Within LDA, the Au-Rh compound AuRh₇ (space group Fm-3m, #225) is found to have a calculated band-gap energy of 0.00 eV. Within HSE06, Ba₆Au₃Sb₂As (space group C2/m, #12) (Immm order) (remark: doubtful: the k-points may have missed a band edge, or a crossing of bands) is found to have a calculated band-gap energy of 0.94 eV. Within HSE06, Pb₅SSe₄ (space group C2/m, #12) (+2% biaxial strain in the (001) plane, other dimensions held) is found to have a calculated band-gap energy of 0.85 eV. Within HSE06, WIr7 (space group Fm-3m) is found to have a calculated band-gap energy of 0.00 eV. C₈H₄N₂O₂ (space group P2₁/c, #14) was studied in DD-r²SCANH, where its calculated band-gap energy equals 5.75 eV. Within EV93, Y2ScAlN4 (space group Pmmm) is found to have a calculated band-gap energy of 0.62 eV. Within HSE06, Cs2NiTe2 (space group C2/m) is found to have a calculated band-gap energy of 1.49 eV. Within EV93, CuHg2AlTe4 (space group Pmn21) is found to have a calculated band-gap energy of 0.49 eV. CsNaTlPO₄ (space group I-4, #82) was studied in r²SCAN, where its calculated band-gap energy equals 3.91 eV. Within HSE06, the calcium bismuth scandium sulfide Ca₂BiScS₅ (space group Cmc2₁, #36) (at 6 GPa) is found to have a calculated band-gap energy of 2.67 eV. Within r²SCAN, the lanthanum phosphide La₂P (space group I4/mmm, #139) (-0.75% biaxial strain in the (001) plane) is found to have a calculated band-gap energy of 0.00 eV. In the lab, BaTi2O5 (C2) shows an optical gap of 3.4 eV (roughly, at an unstated temperature, from the optical absorption edge, on a single crystal). the barium titanium oxide BaTi₂O₅ (space group Pnma, #62) (+1.5% biaxial strain in the (100) plane) was studied in HSE06, where its calculated band-gap energy equals 4.41 eV. Experimentally, GeTe2 (phase not stated) has an optical gap of 0.7 eV (film, crystallised by annealing at 200 C, 100 nm thick, Tauc plot). GeTe₂ (space group I-42d, #122) was studied in PBEsol, where its calculated band-gap energy equals 0.00 eV. Experiment gives unstrained GeBi2Te4 (R-3m) a band gap of 0.23 eV. Within HSE06, GeBi₂Te₄ (space group R-3m, #166) (-1% biaxial strain in the (10-10) plane) is found to have a calculated band-gap energy of 0.94 eV. Within r²SCAN+rVV10, Fe4ZnGaN2 (space group P-6m2) is found to have a calculated band-gap energy of 0.00 eV. Measurements on unstrained Au3Cu (ordered L1_2, Pm-3m) find a band gap of 0 eV (metallic, no gap). L12 Au₃Cu (+2% biaxial strain in the (111) plane) was studied in r²SCAN+D3(BJ), where its calculated band-gap energy equals 0.00 eV. Within rev-vdW-DF2, C₄H₂₀Cl₆Ir₂O₆ (space group P-1, #2) (+3% uniaxial strain along [100]) is found to have a calculated band-gap energy of 2.02 eV. Within SOGGA, the mercury cadmium telluride Hg₂Cd₃Te₅ (space group R3m, #160) (+2% biaxial strain in the (11-20) plane, other dimensions held) is found to have a calculated band-gap energy of 0.00 eV. As measured, SrZnO2 (Pnma) has a band gap of 3.95 eV (nanostructure, optical absorption edge). the strontium zinc oxide SrZnO₂ (space group R-3m, #166) (-2% biaxial strain in the (10-10) plane) was studied in DSH, where its calculated band-gap energy equals 5.31 eV. Within LDA, InAl₃SbAs₃ (space group P3m1, #156) is found to have a calculated band-gap energy of 0.39 eV. Cu2As2O7 (space group C2/m) was studied in HSEsol, where its calculated band-gap energy equals 3.03 eV. In the lab, Dy2BiO2 (ThCr2Si2 type, I4/mmm) at ambient pressure shows a band gap of 0 eV (a metal, no gap). Within HSE06, anti-ThCr2Si2-type Dy₂BiO₂ (at 5 GPa) is found to have a calculated band-gap energy of 0.00 eV. Within r²SCAN, Ca₂LaPt₂PdGa₃ (space group Amm2, #38) (at 3 GPa) is found to have a calculated band-gap energy of 0.00 eV. the Nb-Mo-Ru compound Nb₅MoRu₄ (space group P4/mmm, #123) was studied in WC, where its calculated band-gap energy equals 0.00 eV.